Computed values

WReO6 (P4/mmm), at 10 GPa by PBE → a-axis lattice constant 3.764 Å, unit cell dimension c 7.532 Å, D_calc 7.250 g/cc, average nearest-neighbour interatomic distance 1.875 Å, minimum distance from W to its nearest neighbors 1.882 Å, longest W–neighbour distance in the first coordination sphere 1.902 Å
trigonal ordered HfS0.5Se1.5 (No. 156), +2% biaxial strain in the (0001) plane by PBE+D3(BJ) → a-axis lattice constant 3.760 Å, unit cell dimension c 11.90 Å, D_calc 7.133 g/cc, average nearest-neighbour interatomic distance 2.638 Å, minimum distance from S to its nearest neighbors 2.556 Å, longest S–neighbour distance in the first coordination sphere 2.556 Å
hexagonal strontium manganite (No. 194), spins alternating (0001) planes by PBE → a-axis lattice constant 5.496 Å, unit cell dimension c 4.777 Å, D_calc 5.064 g/cc, average nearest-neighbour interatomic distance 2.071 Å
Bi4GeSnTe8, two-dimensional (2D) nanosheet by r2SCAN → a-axis lattice constant 4.389 Å, b lattice parameter 7.621 Å, average nearest-neighbour interatomic distance 3.053 Å, geometric thickness (center to center of the outermost atoms) 11.16 Å, minimum distance from Ge to its nearest neighbors 3.040 Å, longest Ge–neighbour distance in the first coordination sphere 3.042 Å
1T-titanium diselenide by PBE+D3(BJ) → a-axis lattice constant 3.481 Å, unit cell dimension c 5.857 Å, D_calc 5.559 g/cc, average nearest-neighbour interatomic distance 2.541 Å; vs measured: a = 3.54 Å, density 5.26 g/cm³ (hexagonal)
hexagonal B2NP (No. 187) by rev-vdW-DF2 → a-axis lattice constant 2.920 Å, unit cell dimension c 7.127 Å, D_calc 2.102 g/cc, average nearest-neighbour interatomic distance 1.686 Å
orthorhombic Si2TaZr (No. 47), at 16 GPa by PBE → a-axis lattice constant 3.662 Å, b lattice parameter 3.734 Å, unit cell dimension c 4.505 Å, D_calc 8.850 g/cc, average nearest-neighbour interatomic distance 2.615 Å, minimum distance from Ta to its nearest neighbors 2.615 Å
tetragonal Ba2O6SnTi (No. 123), +1% biaxial strain in the (110) plane by PBEsol → a-axis lattice constant 4.064 Å, unit cell dimension c 8.157 Å, D_calc 6.621 g/cc, average nearest-neighbour interatomic distance 2.170 Å, minimum distance from Ba to its nearest neighbors 2.831 Å, longest Ba–neighbour distance in the first coordination sphere 2.927 Å
monoclinic ordered Mg0.4Zn0.6O (No. 8), +0.5% uniaxial strain along [100] by LDA → a-axis lattice constant 10.60 Å, b lattice parameter 3.201 Å, unit cell dimension c 7.808 Å, D_calc 4.700 g/cc, average nearest-neighbour interatomic distance 1.949 Å, minimum distance from Zn to its nearest neighbors 1.949 Å
15R-ZnS (R3m) by PBE → a-axis lattice constant 3.849 Å, unit cell dimension c 47.22 Å, D_calc 4.007 g/cc, average nearest-neighbour interatomic distance 2.357 Å, minimum distance from Zn to any other atom 2.357 Å; vs measured: a = 3.822, c = 46.79 Å (15R, hexagonal axes); ZnS (phase not stated): density 4 g/cm³
monoclinic NbO8Ru2W (No. 10), +0.8% biaxial strain in the (100) plane by PBE → a-axis lattice constant 4.771 Å, b lattice parameter 2.938 Å, unit cell dimension c 9.715 Å, D_calc 7.402 g/cc, average nearest-neighbour interatomic distance 1.992 Å, minimum distance from Nb to its nearest neighbors 2.002 Å
hexagonal CuHf5Sn3 (No. 193) by PBEsol → a-axis lattice constant 8.484 Å, unit cell dimension c 5.756 Å, D_calc 12.14 g/cc, average nearest-neighbour interatomic distance 2.788 Å; vs measured: a = 8.51 Å (X-ray powder diffraction)